When the monoclinic ordered Hg$_{0.75}$Zn$_{0.25}$Se$_{0.5}$Te$_{0.5}$ (010) surface (Cm, monoclinic) (film 4.4 angstroms in thickness) is calculated with WC (remark: doubtful: it includes the strain energy of another functional's geometry), the E$_{surf}$ is 0.27 J m⁻². When the (11-20) surface of SrCdF4 (R-3m) (7.9 Å film) is calculated with PET-MAD-S 1.6 (machine-learned potential), the E$_{surf}$ is 0.58 J m⁻². When neutral $\mathrm{V_{Mn}}$ (site 2 of 2) in cubic Cr$_2$MnO$_4$ (F$\bar{4}$3m, cubic) (supercell size: 28 atoms) is calculated with PW91+U, the total spin magnetic moment of the cell is 27 Bohr magnetons and the largest single-site spin moment (m$_{max}$) is 4.507 Bohr magnetons. We ran GGA-PBE on monoclinic ordered Na$_{0.5}$Li$_{0.5}$Sn$_2$As$_2$ (P2/m, monoclinic) and found that its mean density of states in a window of roughly ±0.4 eV centred on E$_F$ is 0.298 states/eV per atom, its Hill shear modulus is 14.35 GPa, its E$_{Hill}$ is 37.61 GPa, its highest phonon frequency at q = 0 for the cell used in the calculation is 205.5 cm-1, its mixing enthalpy with respect to R$\bar{3}$m NaSn$_2$As$_2$ and R$\bar{3}$m LiSn$_2$As$_2$ is 7.347 meV per atom and its ν (Hill average) is 0.310. We ran MACE-MPA-0+D3(BJ) (machine-learned potential) on Ge substituting for In in CuPt-ordered InGaAs2 (R3m) (1 in 7) and found that its substitution energy E$_{sub}$ is 0.68 eV. When a 2D slab of monoclinic ordered YCI$_{0.5}$Br$_{0.5}$ (Cm, monoclinic) (2-layer slab) is calculated with DFT-LDA (remark: doubtful), the work function φ is 4.81 eV. We ran r²SCAN on the tetragonal C$_3$Hf$_2$Ti (110) surface (I4/mmm, tetragonal) (film 11.3 angstroms in thickness) and found that its work function φ is 4.19 eV. We ran GGA-PBE on the monoclinic MgO$_3$Si (001) surface (C2/m, monoclinic) (film 11.1 angstroms in thickness) and found that its conduction band minimum below the vacuum level is 3.50 eV. When the (100) surface of LaLuO3 (P21/m) (11.9 Å film) is calculated with GGA-PBE, the E$_{surf}$ is 0.62 J m⁻². When the tetragonal Mg$_2$OS (110) surface (P4/mmm, tetragonal) (film 14.6 angstroms in thickness) is calculated with MACE-MPA-0 (machine-learned potential), the E$_{surf}$ is -0.25 J m⁻². We ran DFT-LDA on a (010) thin film of MoTi (slab thickness ca. 12 Å, Miller indices {110} referred to the underlying cubic lattice) and found that its mean density of states in a window of roughly ±0.2 eV centred on E$_F$ is 1.238 states/eV per atom. We ran GGA-PBEsol on the wurtzite HgTe (11$\bar{2}$0) surface (P6$_3$mc, hexagonal) (film 4.6 angstroms in thickness) and found that its nearest-neighbor distance averaged over all atoms is 2.723 Å, its geometric slab thickness excluding atomic radii is 2.786 Å and its shortest interatomic distance d$_{min}$ is 2.723 Å. When the tetragonal BNi$_2$ (100) surface (I4/mcm, tetragonal) (film 4.9 angstroms in thickness) is calculated with DFT-LDA, the mean density of states in a window of roughly ±0.2 eV centred on E$_F$ is 0.583 states/eV per atom. We ran PBE0 on AlIn5P3As3 (Pm) and found that its calculated VBM–CBM gap is 1.96 eV. We ran GGA-PBE on $\mathrm{P_{Se}}$ in a sheet of ordered AlSe$_{0.5}$S$_{0.5}$ (1-in-9 replacement) and found that its substitution energy E$_{sub}$ is 1.81 eV. When cubic LiPd$_2$Sn (Fm$\bar{3}$m, cubic) is calculated with r²SCAN, the length of lattice vector a is 6.294 Å. Measurements on it find a = 6.264 Å (Heusler L21, 300 K, powder XRD). When the tetragonal ordered Sn$_{0.5}$Ge$_{0.5}$O$_2$ (110) surface (I4$_1$md, tetragonal) (film 9.4 angstroms in thickness) is calculated with GGA-PBE, the conduction band minimum below the vacuum level is 6.44 eV. We ran GGA-PBEsol on Cd substituting for Zn (site 3 of 3) in MgHg2Zn3S6 (Cm) (1 in 6) (remark: doubtful: it includes the strain energy of another functional's geometry) and found that its substitution energy E$_{sub}$ is 0.38 eV. When trigonal AlGa$_3$N$_5$PSc$_2$ (P3, trigonal) is calculated with r2SCAN+rVV10 (remark: doubtful: it includes the strain energy of another functional's geometry), the mixing enthalpy with respect to P31m Ga$_3$Sc$_2$AlN$_6$ and P31m Ga$_3$Sc$_2$AlP$_6$ is -31.49 meV per atom. We ran PET-OMat-S (machine-learned potential) on $\mathrm{Ge_{Ga}}$ in zinc-blende GaSb (F$\bar{4}$3m, cubic) (1-in-16 replacement) and found that its substitution energy E$_{sub}$ is 0.74 eV. We ran r²SCAN on the orthorhombic PdSn$_4$ (110) surface (Ccce, orthorhombic) (film 8.4 angstroms in thickness) and found that its E$_{surf}$ is 0.51 J m⁻². When rhombohedral ordered Sc$_{0.6}$Ga$_{0.4}$N (R$\bar{3}$m, rhombohedral) is calculated with DFT-LDA, the ΔH$_f$ is -1.48 eV atom⁻¹. We ran r2SCAN+rVV10 on a neutral Ta vacancy in TaNbO5 (C2/m) (28-atom cell) and found that its calculated HOMO-LUMO gap is 0.108 eV. When a 2D slab of 4H-CdI$_2$ (1-layer) is calculated with PBE+D3(BJ), the calculated smallest valence-to-conduction band gap at the same k-point is 2.657 eV. As measured, CdI2 (P63mc) has a smallest direct gap of 3.8 eV (at an unstated temperature, by optical reflectivity, on a single crystal). We ran HSE03 on cubic GeN$_4$Si$_2$ (Fd$\bar{3}$m, cubic) and found that its calculated VBM–CBM gap is 4.46 eV. We ran DFT-LDA on neutral $\mathrm{V_{Ge}}$ (site 3 of 3) in monoclinic ordered Sn$_{0.5}$Si$_{0.125}$Ge$_{0.375}$ (Pm, monoclinic) (32-atom cell, μ$_i$ = μ$_i$(pure element)) (remark: doubtful: it includes the strain energy of another functional's geometry) and found that its defect formation energy is 1.90 eV. We ran RPBE+D3 on delafossite CuInO$_2$ (R$\bar{3}$m, rhombohedral) and found that its calculated largest eigenvalue gap in the neighborhood of the Fermi level is 0.371 eV and its calculated HOMO-LUMO gap is 0.371 eV. When the 4H hexagonal Ag (0001) surface (film 16.9 angstroms in thickness) is calculated with GGA-PBEsol, the work function φ is 4.55 eV. Experimentally, Ag (Fm-3m) has a work function of 4.5 eV (value at 0 K). We ran GGA-PBEsol on a (100) film of Cs2NF (about 7 Å thick (on the ordered crystal's own axes)) and found that its length of lattice vector a is 7.330 Å, its b is 7.479 Å, its nearest-neighbor distance averaged over all atoms is 2.549 Å and its separation of the outermost nuclei along the surface normal is 5.280 Å. We ran r²SCAN on the orthorhombic Cd$_2$HgSTe$_2$ (010) surface (Imm2, orthorhombic) (film 6.7 angstroms in thickness) and found that its nearest-neighbor distance averaged over all atoms is 2.664 Å, its geometric slab thickness excluding atomic radii is 5.070 Å and its shortest interatomic distance d$_{min}$ is 2.529 Å. We ran GGA-PBEsol on the orthorhombic CoNiPd$_2$ (110) surface (Pmm2, orthorhombic) (film 6.4 angstroms in thickness) and found that its mean density of states in a window of roughly ±0.2 eV centred on E$_F$ is 1.335 states/eV per atom, its spin polarisation of the electronic states near the Fermi level is -71.30 % and its largest single-site spin moment (m$_{max}$) is 2.009 Bohr magnetons. When Bi substituting for Cd in CdCr2S4 (I41/amd) (1 in 4) is calculated with DFT-LDA (remark: doubtful: the moment doesn't fit the electron count, so bands are partly filled on this k-mesh), the total spin magnetic moment of the cell is 23.1 Bohr magnetons and the largest single-site spin moment (m$_{max}$) is 2.584 Bohr magnetons.